Computed values

CdSc2S4 in Fd-3m | HSE06 | volume 22.3 Å³/atom
BrClSr in P4/nmm, non-spin-polarized | r²SCAN+rVV10 | volume 30.5 Å³/atom
HfZrNi in Fmmm | r2SCAN | volume 18.0 Å³/atom
SbTeI (antimony telluroiodide) in Pnma | r²SCAN+rVV10 | volume 35.6 Å³/atom; vs expt.: SbTeI (C2/m): volume 34.63 Å³/atom (diffraction)
Cs2K5O2I3 in I4/mmm | r²SCAN+rVV10 | volume 34.6 Å³/atom
BeF₄LiNa in Pnma | r2SCAN | volume 10.8 Å³/atom
AlGaInLu in Pmmm | r2SCAN | volume 19.9 Å³/atom
Cu6S5 in R-3, no spin | r2SCAN | volume 16.8 Å³/atom
InS₂Ta in R3m | r2SCAN | volume 21.1 Å³/atom
Pd₃Ti in I4/mmm | r2SCAN | volume 14.8 Å³/atom; vs expt.: Pd3Ti (Pm-3m): volume 13.94 Å³/atom (diffraction)
LiSrPt in Pnma | r2SCAN | volume 22.5 Å³/atom
SrThO₃ (strontium thorate) in Pm3̄m | HSE06 | volume 18.6 Å³/atom